Calculated properties

Crystal, Symmetry, System, Theory, Mean atomic volume [Å³/atom], observed
Cd1 Mg2 Pd5, "Pbam, no. 55", -, DFT-r2SCAN, 16, -
Ba5 P4, "Pnma, no. 62", -, r2SCAN+rVV10, 32, volume 32.10 Å³/atom (diffraction)
Al2 La1 Pt2, "I4/mmm, no. 139", -, DFT-r2SCAN, 20, -
Ge1 Mn2 V1, "Fm-3m, no. 225", -, DFT-r2SCAN, 14, -
Ag2 Ba1 Sn1 Te4, "I222, no. 23", -, DFT-r2SCAN, 35, -
B1 Fe6 Ge2, "P-62m, no. 189", -, DFT-r2SCAN, 11, -
Nb2N3, Pnma, -, revTPSS, 10, -
SrCu4Sn2, I4/mcm, -, DFT-r2SCAN, 18, -
YZr5N6, C2/m, -, DFT-PBEsol, 12, -
Ge1 Pt7, "Fm-3m, no. 225", -, DFT-r2SCAN, 15, -
InGeSe3, P-31m, -, r2SCAN+rVV10, 26, -
Ga24Al7SbN32, P1, no spin, r2SCANh, 11, -